Simulation summary

r2SCAN meta-GGA gives layered hexagonal (held flat) AlN with Lu on 41.7% of the cation sites (stress-free, one quasi-random Al28Lu20N48 cell) (remark: not checked against measurements) a lattice constant a of 3.551 Å and a lattice constant c of 4.498 Å. DFT-LDA gives rutile-structured TiO2 with La-for-Ti and F-for-O substitutions (2 and 2, respectively, per 8-f.u. supercell) (lowest in energy of the arrangements tried, relaxed to σij = 0, P1 space group, indexed on the ideal rutile cell with a ≤ b) (remark: not checked against measurements; the rutile cell is partly reconstructed) a lattice constant a of 5.148 Å, a lattice constant b of 5.151 Å, a lattice constant c of 2.948 Å, a volume per formula unit of 37.88 Å³ and a largest deviation of a cell angle from 90° of 13.9 degrees. r2SCAN meta-GGA predicts that aluminum-doped Hf0.5Zr0.5O2 in the polar Pca2_1 phase, Al on 6.25% of cation sites with compensating V_O on 1.56% of O sites (film orientation (111), +2% biaxial strain, Hf15Zr15Al2O63 simulation cell, one quasi-random structure) (remark: not checked against measurements) has a lattice constant a of 5.292 Å, a lattice constant b of 5.083 Å and a lattice constant c of 5.075 Å. DFT (PBEsol) predicts that wurtzite Al0.83Sc0.17N with 12.5% In on the cation sublattice (no applied stress, one SQS realization with cell contents Al34Sc8In6N48) (remark: not checked against measurements) has a lattice constant a of 3.233 Å and a lattice constant c of 5.108 Å. DFT (PBEsol) gives zinc- and tin-codoped wurtzite GaN, with 8.33% and 8.33% of cation sites occupied, respectively (no applied stress, one SQS realization with cell contents Ga40Zn4Sn4N48) (remark: not checked against measurements) a lattice constant a of 3.216 Å and a lattice constant c of 5.230 Å. DFT (PBEsol) gives planar-constrained hexagonal h-GaN with 8.33% of the cations replaced by Zn and 8.33% by Si (no applied stress, one SQS realization with cell contents Ga40Zn4Si4N48) (remark: not checked against measurements) a lattice constant a of 3.297 Å and a lattice constant c of 4.668 Å. r2SCAN+rVV10 predicts that wurtzite GaN with 33.3% In on the cation sublattice (no applied stress, one SQS realization with cell contents Ga32In16N48) (remark: not checked against measurements) has a lattice constant a of 3.295 Å and a lattice constant c of 5.349 Å. DFT-LDA predicts that zb-Al0.75Sc0.25N:Zn,Si with Zn on 2.08% and Si on 2.08% of cation sites (no applied stress, one SQS realization with cell contents Al34Sc12SiZnN48) (remark: not checked against measurements) has a lattice constant a of 4.457 Å. When CTa (Fm-3m) is measured, a = 4.45 Å. r2SCAN meta-GGA predicts that CTa in Fm-3m has a lattice constant a of 4.462 Å and an energy of formation (against diamond) of -0.74 eV per atom. r2SCAN+rVV10 predicts that Pca2₁ ZrO2 with 6.25% Si on the cation sites (film orientation (111), 0% biaxial strain, Zr30Si2O64 simulation cell, one quasi-random structure) (remark: not checked against measurements) has a lattice constant a of 5.290 Å, a lattice constant b of 5.052 Å and a lattice constant c of 5.056 Å. DFT-LDA gives perovskite-phase YScO3 (orthorhombic Pnma, fully relaxed, pseudocubic setting with a ≤ b ≤ c) (remark: this method missed its lab check) a lattice constant a of 3.887 Å, a lattice constant b of 3.887 Å, a lattice constant c of 3.890 Å and a volume per formula unit of 58.68 Å³. r2SCAN meta-GGA gives planar-constrained hexagonal h-Al0.75Sc0.25N with 8.33% of the cations replaced by La (in-plane lattice fixed to that of wurtzite (0001) at +3% biaxial strain, one Al32Sc12La4N48 special quasirandom structure) (remark: not checked against measurements) a lattice constant a of 3.395 Å and a lattice constant c of 4.541 Å. r2SCAN meta-GGA gives Ge5Ir3Y2 in Ibam (axis convention c < a < b) a lattice constant a of 10.204 Å, a lattice constant b of 11.705 Å and a lattice constant c of 6.009 Å. In the lab, Ir3Ti (Pm-3m) shows a = 3.847 Å (L1_2). DFT (PBEsol) gives L12 Ir3Ti a lattice constant a of 3.833 Å. r2SCAN meta-GGA gives calcium- and zirconium-codoped wurtzite AlN, with 4.17% and 4.17% of cation sites occupied, respectively (no applied stress, one SQS realization with cell contents Al44Ca2Zr2N48) (remark: not checked against measurements) a lattice constant a of 3.159 Å and a lattice constant c of 5.015 Å. r2SCAN meta-GGA gives polar orthorhombic (Pca21) Hf0.5Zr0.5O2 with Sn on 18.8% of the cation sites (stress-free, one quasi-random Hf13Zr13Sn6O64 cell) (remark: not checked against measurements) a lattice constant a of 5.322 Å, a lattice constant b of 5.036 Å and a lattice constant c of 5.093 Å. In experiments on PtSb (P63/mmc), a = 4.132, c = 5.483 Å. r2SCAN meta-GGA predicts that NiAs-type PtSb in P6_3/mmc has a lattice constant a of 4.179 Å and a lattice constant c of 5.526 Å. DFT (PBEsol) predicts that layered hexagonal (held flat) GaN with Gd on 8.33% of the cation sites (clamped to the wurtzite phase's (0001) plane at +2% biaxial strain, one quasi-random Ga44Gd4N48 cell) (remark: not checked against measurements) has a lattice constant a of 3.304 Å and a lattice constant c of 4.907 Å. HSE06 hybrid DFT predicts that polar orthorhombic Hf0.5Zr0.5O2 (Pca2₁) with N on 9.38% of anion sites, charge-compensated by vacancies on 4.69% of O sites (no applied stress, one SQS realization with cell contents Hf16Zr16O55N6) (remark: not checked against measurements; the polar phase is strongly distorted; a more distorted form of the stress-free polar phase is lower) has a lattice constant a of 5.220 Å, a lattice constant b of 5.080 Å and a lattice constant c of 5.088 Å. r2SCAN meta-GGA gives polar orthorhombic (Pca21) HfO2 with Y on 6.25% of the cation sites and compensating vacancies on 1.56% of the O sites ((111) film at +3% biaxial strain, one quasi-random Hf30Y2O63 cell) (remark: not checked against measurements) a lattice constant a of 5.331 Å, a lattice constant b of 5.119 Å and a lattice constant c of 5.129 Å. DFT-LDA gives polar orthorhombic (Pca21) ZrO2 with Y on 6.25% of the cation sites and compensating vacancies on 1.56% of the O sites ((111) film at +2% biaxial strain, one quasi-random Zr30Y2O63 cell) (remark: not checked against measurements) a lattice constant a of 5.254 Å, a lattice constant b of 5.072 Å and a lattice constant c of 5.093 Å. DFT-LDA predicts that TiO2:Ga (rutile, 2 Ga_Ti + 1 V_O in 8 f.u.) (RuO2-clamped (110) epitaxial film, most stable arrangement identified, space group P1, ideal rutile axis convention with a ≤ b) (remark: not checked against measurements; for one orientation of the dopants) has a lattice constant a of 4.453 Å, a lattice constant b of 4.463 Å, a lattice constant c of 3.078 Å, a volume per formula unit of 30.55 Å³ and a largest deviation of a cell angle from 90° of 2.5 degrees. r2SCAN meta-GGA predicts that planar-constrained hexagonal h-Ga0.75Sc0.25N with 8.33% of the cations replaced by B (no applied stress, one SQS realization with cell contents Ga32Sc12B4N48) (remark: not checked against measurements) has a lattice constant a of 3.334 Å and a lattice constant c of 4.772 Å. r2SCAN meta-GGA gives K in Cmcm (cell setting with a < b < c) (remark: in the main functional it relaxed into a higher symmetry) a lattice constant a of 4.773 Å, a lattice constant b of 8.264 Å and a lattice constant c of 15.588 Å.